Calculations on Al2BN6Y3 (P3m1, #156) (with the lattice vectors of In3Al2BN6) with DFT-r2SCAN yield a calculated direct band gap of 2.784 eV.
When CdS (sphalerite, F-43m) at ambient pressure is measured, the band gap is 2.42 eV (298 K). Calculations on CdS (P6_3mc, #186) (at 1.5 GPa) with DFT-PBE yield a calculated direct band gap of 1.093 eV.
Calculations on TiGeO4 (Cmmm) with DFT-HSE06 yield a calculated direct band gap of 2.760 eV.
With r2SCAN+rVV10, we obtain for a sheet of HfSSe (-1% biaxial strain in its plane) a calculated direct band gap of 1.064 eV.
Experiment gives unstrained S2Sn (P-3m1) a smallest direct gap of 2.88 eV (optical measurement). Calculations on S2Sn (I-42d, #122) (+1.2% isotropic strain within the (001) plane) with DFT-PBE yield a calculated direct band gap of 1.911 eV.
Measurements on Ba0.5Sr0.5TiO3 (alloy, Pm-3m) find a smallest direct gap of 3.96 eV (film, optical transmittance). Calculations on ordered Ba0.5Sr0.5TiO3 (Fm-3m, #225) with B3LYP yield a calculated direct band gap of 3.640 eV.
With DFT-PBEsol, we obtain for ordered KTa0.5Nb0.5O3 (P4/mmm, #123) a calculated direct band gap of 1.971 eV.
Calculations on O4ScTa (I-4m2, #119) with GW (G0W0 from PBE) yield a calculated direct band gap of 4.503 eV.
Calculations on Al3P2As (P3m1) (+1.5% biaxial strain in the (10-10) plane) with WC yield a calculated direct band gap of 2.178 eV.
Calculations on ordered GaP0.5Sb0.5 (P-4m2, #115) with PBE0 yield a calculated direct band gap of 1.383 eV.
Calculations on GeHf2O8Ti (Cm, #8) with PBE0 yield a calculated direct band gap of 5.439 eV.
Calculations on ordered InGa0.5Al0.5O3 (R3, #146) (under uniaxial strain of +3% in the [11-20] direction, other dimensions fixed) with HSE06@PBE yield a calculated direct band gap of 3.508 eV.
Calculations on MoSi6W2 (C222, #21) with HSE03 yield a calculated direct band gap of 0.865 eV.
With HSE06@PBE, we obtain for GaAlN2 (P3m1) a calculated direct band gap of 3.930 eV.
With LAK, we obtain for ScInGaN3 (P3m1) a calculated direct band gap of 2.355 eV.
When unstrained AlAs (zincblende, F-43m) is measured, the smallest direct gap is 3.14 eV (300 K, transmission). Calculations on zinc-blende AlAs (+0.75% isotropic strain within the (001) plane) with GW (G0W0 from PBE) yield a calculated direct band gap of 2.595 eV.
With HSE06@PBE, we obtain for K4S4Sn (P-43m, #215) a calculated direct band gap of 3.021 eV.
Experiment gives BN (hexagonal layered, P63/mmc) a smallest direct gap of 6.36 eV (film, 300 K, photocurrent excitation spectroscopy). With GW (G0W0 from PBE), we obtain for h-BN (P63/mmc) a calculated direct band gap of 4.919 eV.
Calculations on AlInO3 (R3c, #161) (with the lattice vectors of ScInO3) with WC yield a calculated direct band gap of 1.551 eV.
With PW91, we obtain for an ultrathin sheet of BrGaS a calculated direct band gap of 1.563 eV.
Calculations on Mg2GeSiN4 (I-4) with GW (G0W0 from PBE) yield a calculated direct band gap of 4.877 eV.
With PBE+D3(BJ), we obtain for AlGaInP3 (Imm2, #44) (+2% isotropic strain within the (001) plane) a calculated direct band gap of 1.371 eV.
With optB88-vdW, we obtain for ordered In0.5Al0.5P0.75As0.25 (R3m, #160) (with the lattice vectors of In2Ga2P3As) a calculated direct band gap of 0.776 eV.
With DFT-PBEsol, we obtain for ordered Sn0.2Si0.8 (Cm, #8) a calculated direct band gap of 0.432 eV.